According to r²SCAN, the (112) surface of LaNiIn4 (Cmcm) has an adsorption energy of whole H2S in r2SCAN of -0.94 eV.
At the HSE06 with spin-orbit coupling where it matters, averaged at 300 K, over all directions level, CuGeAsTe (I2_12_12_1, no. 24) (carriers: holes) shows a mean hole mass in HSE06 of 0.24 mₑ.
According to r²SCAN, Dy4Hg (R-3m, no. 166) (remark: 4f moments left out) has a net magnetic moment of 0.00 μB/atom.
At the r²SCAN level, Cu4TiS4 (I-42m, no. 121) shows a net magnetic moment of 0.00 μB/atom.
At the HSE06 level, HgZnGe2As4 (I-4, no. 82) shows a calculated least direct gap of 0.46 eV and a calculated band gap with spin-orbit coupling of 0.34 eV.
At the r²SCAN level, the (111) surface of ScPt2In (Fm-3m) shows a surface energy of 1.36 J/m2.
At the r²SCAN level, the (100) surface plane of Sc17GaMo3O36 (P1, no. 1) shows a surface energy of 0.84 J/m2.
According to r²SCAN, the (11-3) surface plane of Co2Ni13 (P-1, no. 2) has a work function of 4.92 eV.
At the r2SCAN+D4 level, the (0001) surface of Bi2SeS2 (R3m) shows a surface energy of 0.13 J/m2.
At the r²SCAN level, Hf2InC MAX phase (P63/mmc) shows a surface energy of the lowest termination of the easiest face of 1.20 J/m² and a work function of the lowest termination of the easiest face of 4.13 eV.
At the r²SCAN level, the (100) surface plane of Mg7MnSc16O32 (P-43m, no. 215) shows a surface energy of 1.31 J/m2.
At the HSE06 level, GaSb3O6 (Cmc2_1, no. 36) shows a net magnetic moment of 0.00 μB/atom.
According to r2SCAN+rVV10, Hf6NiSb2 (P-62m, no. 189) has a net magnetic moment of 0.00 μB/atom.
At the r2SCAN+rVV10 level, ZnBe3Te4 (R3m, no. 160) shows a volume of 23.8 Å³/atom.
At the r²SCAN level, SrN2 (I4/mmm) shows a bulk modulus of 75 GPa. In experiments on it, the bulk modulus is 78 GPa (298 K, synchrotron powder XRD in a diamond-anvil cell).
According to r²SCAN, the neutral point defect V_O in RuTaO4 (I4_1md, no. 109) has a change of the net moment by a vacancy of 0.00 μB.
According to r²SCAN, the (001) surface plane of KRu2P2 (I4/mmm, no. 139) (slab: large) has an adsorption energy of H2O by r2SCAN of -0.68 eV, an adsorption energy of NH3 by r2SCAN of -0.40 eV and an adsorption energy of H2O less that of NH3 by r2SCAN of -0.283 eV.
At the HSE06 level, Ca7CuV8O16 (C2, no. 5) shows a net magnetic moment of 0.16 μB/atom.
At the the study of doping limits (r2SCAN, against HSE06's band edges) level, K4ZnP2 (R-3m, no. 166) shows a n-type doping limit below the conduction-band bottom of -0.76 eV, a p-type doping limit above the valence-band top of 0.72 eV and a lower doping limit of -0.76 eV.
At the r²SCAN level, Ca12V7MoO32 (P1, no. 1) shows a bulk modulus of 92 GPa.
According to HSE06, Er3Cu3Sb4 (I-43d) (remark: 4f levels left out) has a calculated least direct gap of 0.73 eV and a calculated band gap with spin-orbit coupling of 0.55 eV.
According to r²SCAN, the (11-28) surface of BaGaGe (P63/mmc) has a work function of 3.10 eV.
According to DD-r2SCANH with spin-orbit coupling, wurtz-stannite AgCd2GaS4 has a calculated band gap of 2.68 eV. Measurements on it find an optical gap of 2.15 eV (orthorhombic, 300 K).
At the r²SCAN level, the (10-2) surface plane of LaSeS (P2_1/c, no. 14) shows an ionization energy of 5.45 eV.
At the HSE06 level, Bi3ScO6 (Ia-3, no. 206) shows a calculated least direct gap of 3.29 eV.
At the G0W0 with spin-orbit coupling level, In3AlN4 (Pmn2_1, no. 31) shows a calculated band gap of 1.75 eV.
According to r²SCAN, Na3Ca2BiO6 (Fddd, no. 70) has a bulk modulus of 82 GPa.
At the r²SCAN level, Rb2NaSmF6 (Fm-3m) shows a formation energy of -3.53 eV/atom.
According to r²SCAN, BaLa2O2 (I4/mmm, no. 139) has a largest atomic moment of 0.24 μB, a magnetisation of 0.00 T, a size of the spin polarisation at Fermi level of 0.00 % and a lead of parallel spins over the best other order of -7 meV per magnetic atom.
According to LDA, Ti2MoPb (P4/mmm, no. 123) has a density of 9.78 g/cm³, an energy above competing phases of -10 meV/atom and a states at Fermi level of 0.65 per eV per atom.
At the r2SCAN+rVV10 level, Er3CuSiS7 (P63) shows a volume of 19.4 Å³/atom.
At the r2SCAN+rVV10 level, HfHS (R-3m, no. 166) shows a volume of 15.1 Å³/atom.